Simulation summary

## Hf5O19W3 (P-1, no. 2)
r2SCAN results
density ρ: 7.63 g/cc
ΔE vs. competing phases: 38 meV/atom
cohesion energy: 7.16 eV atom⁻¹

## ordered Mg0.5Zn0.5Te (P3m1, no. 156)
HSE06 results
theoretical direct band gap: 1.88 eV
theoretical energy gap including spin-orbit interaction: 1.63 eV

## MoO8V2 (Cmm2, no. 35), start: r²SCAN
GW (G0W0 from r²SCAN) results
theoretical Eg: 2.2 eV

## Ba2TaAs3 (C2/c)
r²SCAN+rVV10 results
formation enthalpy: -1.1 eV atom⁻¹

## AgF16Ga15O16 (P2, no. 3)
r²SCAN+rVV10 results
volume: 11 Å³/atom

## As2Cd4Cs5I3Te2 (P4/mmm, no. 123)
r²SCAN+rVV10 results
elastic shear modulus: 12 GPa
Young's modulus E: 31 GPa

## Ca2Y3Ge3 (P63/mcm), (11-22) surface
PBEsol results
vacuum work function: 3.1 eV

## RbGeB3O7 (Pna21)
r2SCAN results
density ρ: 3.23 g/cc
ΔE vs. competing phases: -2 meV/atom
cohesion energy: 5.99 eV atom⁻¹

## Cu2ScSe2Te2Y (P21/m, no. 11), point defect H_i
r²SCAN, against HSE06's band edges results
donor ionization energy: 0.76 eV
distance of the deepest charge transition level from the closer band edge: 0.26 eV
acceptor level above the VBM: 0.26 eV
H⁺ interstitial formation energy at the valence band edge: 1.57 eV

## YInSe3 (R3m), (0001) surface
r²SCAN+rVV10 results
remark: may be polar
surface energy per unit area: 0.3 J/m^2

## silver disilicate (C2/m, no. 12)
HSE06 results
theoretical Eg: 1.5 eV

## Al5Ir2Ni5Si3 (R3m, no. 160)
r2SCAN results
theoretical Eg: 0.0 eV

## ordered Co3Ge0.5Si0.5 (Pmmn, no. 59), (100) face
r2SCAN results
surface energy per unit area: 1.8 J/m^2

## Ir2Nb3OSn (Fd-3m, no. 227)
r2SCAN results
magnetic moment: 0.0 μB/atom

## GaInO5Zn2 (P63/mmc, no. 194)
r2SCAN results
theoretical direct band gap: 1.82 eV
experimental value: band gap 3.16 eV (powder, diffuse reflectance)

## La3Si2 (P4/mbm, no. 127), point defect N_i
r2SCAN results
N binding energy (one added atom): 2.79 eV
partial atomic volume of a single added N atom: 0.9 Å³
change in total magnetic moment of the cell on adding one N atom: 0.26 μ_B

## In2O11Ti5 (P-1, no. 2)
r²SCAN+U+rVV10 results
formation enthalpy: -2.8 eV atom⁻¹

## B2C14CsLi (P-6m2, no. 187)
r2SCAN results
volume: 12 Å³/atom

## Mg3NiO8 (R-3, no. 148)
r²SCAN+U results
theoretical direct band gap: 3.95 eV

## Hg4InRb8Sn2Te16V (P-42m, no. 111)
HSE06 results
theoretical Eg: 1.3 eV

## Ge3Ni12Ta (P4/mmm, no. 123)
r2SCAN results
elastic shear modulus: 86 GPa
Young's modulus E: 228 GPa

## iron monoxide (Immm, no. 71)
r²SCAN+U results
oxygen evolution overpotential η: 0.93 V
ΔG_O* − ΔG_OH*: 2.16 eV
OH adsorption free energy: 0.58 eV
absolute deviation of ΔG_O − ΔG_OH from 1.6 eV: 0.56 eV

## 1T-zirconium disulphide
r2SCAN results
electronic part of the relative permittivity at the r²SCAN level: 8.10
experimental value: electronic permittivity 9.23 (in the basal plane, infrared reflectivity)

## AlC23NSi23 (Cm, no. 8)
r2SCAN results
density ρ: 3.23 g/cc
cohesion energy: 6.39 eV atom⁻¹